Calculated properties

formula  symmetry  case  method  remark  result  experiment
tetragonal niobium phosphide  No. 109  (110) facet, film 8.3 angstroms in thickness  DFT-PBE  -  surface energy γ 2.16 J/m²  -
rhombohedral SnGe  No. 166  -  DFT-PBE  -  unit-cell parameter a 4.395 Å; cell length c 21.54 Å; density 5.291 g/cm^3; mean nearest-neighbour (NN) spacing 2.595 Å; d_min (non-H atoms only) 2.498 Å  -
monoclinic Zr3Ti2N5  No. 12  (100) facet, film 7.1 angstroms in thickness  DFT-PBEsol  doubtful: it includes the strain energy of another functional's geometry  surface energy γ 2.01 J/m²  -
cubic Hf3TiN4  No. 221  Hf_Ti^{×} center, 32-atom supercell, elemental reference states  PET-OMat-S (machine-learned potential)  -  defect formation energy -0.13 eV  -
Hg3ZnSe2Te2  P1  neutral Te-on-Zn antisite, 32-atom cell, from the pure elements  WC  doubtful: it includes the strain energy of another functional's geometry  defect formation energy 1.96 eV  -
wurtzite CdS  P63mc  (11-20) surface, 4.1 Å film  HSE06@PBE  -  calculated bandgap 3.29 eV  bulk CdS (hexagonal, P63mc): band gap = 2.42 eV
monoclinic hafnium germanate  No. 12  -  DFT-PBEsol  -  mean bond length at the Hf site for 6-fold coordination 2.082 Å  -
rhombohedral In5PAs3Sb  No. 160  (11-20) facet, film 8.7 angstroms in thickness  PET-MAD-S 1.6 (machine-learned potential)  -  surface energy γ 0.54 J/m²  -
Al2O3  R3m  Zn substituting for Al (6-fold site), 1 in 14  hybrid DFT (HSE06)  -  calculated largest Eg near the Fermi energy 5.388 eV; calculated ε(lowest unoccupied) − ε(highest occupied) 0.000 eV; total spin magnetic moment of the cell 1 μB; max. atomic spin moment ms 0.140 μB  undoped Al2O3 (phase not stated): band gap = 8.7 eV
TlBiS2  R-3m  neutral Bi-on-Tl antisite, under +1.5% of biaxial strain in the (0001) plane, 28-atom cell  RPBE  -  total spin magnetic moment of the cell 0.000 μB; max. atomic spin moment ms 0.000 μB  -
monoclinic CdHg5Se5S  No. 6  -  SevenNet-0+D3(BJ) (machine-learned potential)  -  ΔEf -0.25 eV per atom  -
c-boron phosphide  -  -  r2SCAN+D3(BJ)  doubtful: it includes the strain energy of another functional's geometry  ΔEf -0.50 eV per atom  formation enthalpy = -115 kJ/mol (give or take 0.024, from β-rhombohedral boron and white phosphorus, at 298 K, by fluorine combustion calorimetry)
rhombohedral GaFeO3  No. 155  Si_Ga center, 1/8 substitution  PBEsol+U  not the ground state  total spin magnetic moment of the cell 39 μB; max. atomic spin moment ms 4.221 μB  -
orthorhombic Ti2Al2CN  No. 44  (010) facet, film 4.2 angstroms in thickness  DFT-PBEsol  -  electron work function 3.75 eV  -
monoclinic HfNbNO3  No. 4  (100) facet, film 5.0 angstroms in thickness  DFT (r2SCAN)  -  VBM depth below vacuum 7.23 eV  -
bcc Fe  Im-3m  (111) surface, 8.9 Å film  DFT-PBE  -  D(E) averaged from about 0.2 eV below to about 0.2 eV above EF 1.132 states/eV per atom; DOS spin polarization near EF 4.69 %; max. atomic spin moment ms 2.976 μB  -
monoclinic SnGeSe2  No. 11  -  rev-vdW-DF2  -  volume per atom 25.6 A^3/atom  -
orthorhombic lithium aluminum hydride  No. 35  V_Al^{×} center, +0.75% biaxial strain in the (110) plane, 48-atom supercell  DFT-PBEsol  -  calculated largest Eg near the Fermi energy 1.671 eV; calculated ε(lowest unoccupied) − ε(highest occupied) 1.671 eV  -
tetragonal TaVWSi6  No. 107  -  MACE-MPA-0 (machine-learned potential)  -  volume per atom 13.6 A^3/atom  -
rhombohedral GaAlNAs  No. 160  (11-20) facet, film 7.1 angstroms in thickness  PET-OMat-S (machine-learned potential)  -  surface energy γ 0.10 J/m²  -
collapsed tetragonal CaFe2As2  I4/mmm  (100) surface, 3.9 Å film  DFT-PBEsol  doubtful  surface energy γ 1.46 J/m²  -
B19 TiAu martensite  -  (110) facet, film 4.9 angstroms in thickness  DFT (r2SCAN)  -  D(E) averaged from about 0.2 eV below to about 0.2 eV above EF 0.952 states/eV per atom; DOS spin polarization near EF 19.71 %; max. atomic spin moment ms 0.895 μB  -
trigonal CrMoCN  No. 156  Ti_Mo center, 1/9 substitution  DFT-PBEsol  doubtful  D(E) averaged from about 0.4 eV below to about 0.4 eV above EF 0.421 states/eV per atom  -
cubic KPb3  No. 221  -  DFT-PBEsol  doubtful: the cell and its end members may not have kept one structure  mixing enthalpy (reference states: K and Pb, both in space group Fm-3m) -91.11 meV atom⁻¹  -
HfZrTaS6  Cm  sheet, 2 layers  DFT-PBEsol  -  D(E) averaged from about 0.2 eV below to about 0.2 eV above EF 0.308 states/eV per atom  -
rhombohedral Zn2SSe  No. 160  -  HSE06@PBE  -  calculated bandgap 2.60 eV  -
trigonal InAlPAs  No. 156  Ga_Al center (site 1 of 3), 1/9 substitution  DFT (r2SCAN)  -  ΔE_sub 0.42 eV  -
zinc-blende indium antimonide  No. 216  Ge_Sb center, 1/16 substitution  DFT-PBE  -  unit-cell parameter a 6.605 Å; average distance from the dopant site to its 4 nearest neighbors 2.675 Å; relative change in volume per atom -1.345 %  -
trigonal Sc2InN3  No. 164  (10-10) facet, film 5.6 angstroms in thickness  DFT-PBE  doubtful: it includes the strain energy of another functional's geometry  surface energy γ 2.66 J/m²  -
Fe4SeS3  -  sheet  DFT-PBE  doubtful  electron work function 4.51 eV  -
orthorhombic NbSbO5  No. 36  -  SevenNet-0 (machine-learned potential)  -  θD from the mean sound velocity 316.7 K  -
rutile-type rhodium dioxide  -  -  DFT (r2SCAN)  doubtful: it includes the strain energy of another functional's geometry  ΔEf -0.87 eV per atom  formation enthalpy = -245 kJ/mol (extrapolated from measurements at 850 to 1,050 K, at 298 K, from a solid-state electrochemical cell's emf)